DFT results

PtCo3Al4 [Im-3m, No. 229] was studied in PBEsol+SOC, where its magnetization M equals 0.16 μB per atom. Experimentally, C10H4F2O2S (Pnma) has a volume of 11.22 Å³/atom (120 K, diffraction). Within rVV10, C10H4F2O2S [Pnma, No. 62] is found to have a V/N of 11.0 Å³ per atom.